DFT results

LiLaPbP2 [Pmmm], -0.75% biaxial strain in the (001) plane by PET-OMat-S (machine-learned potential) → average volume per atom 22.0 Å³/atom
tetragonal Sr2ZrRuO6 [#87], [001] axis strained uniaxially by -1% by MACE-MPA-0 (machine-learned potential) → average volume per atom 13.4 Å³/atom
orthorhombic Cr3SiO8 [#47] by PET-OMat-S (machine-learned potential) → average volume per atom 9.5 Å³/atom
orthorhombic LiAlSn2O6 [#25] by DFT-PBE → average volume per atom 12.6 Å³/atom
hexagonal MnRuAs [#189], +3% biaxial strain parallel to (0001) by LAK → average volume per atom 15.5 Å³/atom; vs experimental value: unstrained MnRuAs (P-62m): volume = 14.76 Å³/atom (diffraction)
rhombohedral Li2BiNbO6 [#146] by DFT-PBE → average volume per atom 11.4 Å³/atom
cubic W (wolfram) [#229] by DFT (r2SCAN) → average volume per atom 16.0 Å³/atom; vs experimental value: volume = 15.85 Å³/atom (298 K, diffraction)
CaCl2-type CaBr2 [Pnnm] by PET-OMAD-S (machine-learned potential) → average volume per atom 31.9 Å³/atom; vs experimental value: volume = 32.74 Å³/atom (diffraction)
orthorhombic CaPbTi2O5S [#38], under 10 GPa pressure by PET-OMat-S (machine-learned potential) → average volume per atom 13.7 Å³/atom
Se [C2/m], at 3 GPa by PET-OMat-S (machine-learned potential) (remark: doubtful: it relaxed to a cell whose proportions differ from the given one's by over 8%) → average volume per atom 22.4 Å³/atom; vs experimental value: Se (P21/c) at ambient pressure: volume = 28.47 Å³/atom (173 K, diffraction)
tetragonal ordered HgSe0.5S0.5 [#115] by Stillinger-Weber (force field) → average volume per atom 26.6 Å³/atom
tetragonal W7Nb [#115], [100] axis strained uniaxially by +1.6% by GFN1-xTB (tight binding) → average volume per atom 17.6 Å³/atom
cubic BaMgFeH6 [#216] by DFT-PBEsol → average volume per atom 10.5 Å³/atom
trigonal K2As2SnS6 [#147], [11-20] axis strained uniaxially by +1.5% by rev-vdW-DF2 → average volume per atom 25.7 Å³/atom; vs experimental value: unstrained K2As2SnS6 (P-3): volume = 25.59 Å³/atom (293 K, diffraction)
rhombohedral ordered Sn0.125Ge0.125Si0.75 [#160] by DFT (LDA) → average volume per atom 21.7 Å³/atom
trigonal PtSi5C5Sn [#156] by MACE-MPA-0 (machine-learned potential) → average volume per atom 12.6 Å³/atom
CdZnSeS [I212121] by DFT-PBEsol → average volume per atom 24.0 Å³/atom
tetragonal HfZr2SiO8 [#111], under 7.5 GPa pressure by DFT-PBE → average volume per atom 10.4 Å³/atom
monoclinic PbGeSiN4 [#6] by MACE-MPA-0 (machine-learned potential) → average volume per atom 13.9 Å³/atom
trigonal HgZn5S6 [#156] by DFT-PBE → average volume per atom 21.3 Å³/atom
SnZrSi2O8 [I-4m2] by rigid-ion Morse (force field) → average volume per atom 10.8 Å³/atom
cubic Na3Hg [#225], under 6 GPa pressure by DFT-PBEsol → average volume per atom 21.4 Å³/atom
tetragonal RbFeF4 (rubidium iron tetrafluoride) [#123], +1% biaxial strain parallel to (001) by PET-OMat-S (machine-learned potential) → average volume per atom 17.3 Å³/atom; vs experimental value: unstrained RbFeF4 (Pbcm): volume = 15.10 Å³/atom (diffraction)
bronze-phase titanium(IV) oxide, [010] axis strained uniaxially by +2.4% by DFT (LDA) → average volume per atom 11.6 Å³/atom; vs experimental value: unstrained TiO2 (P42/mnm): volume = 10.38 Å³/atom (diffraction)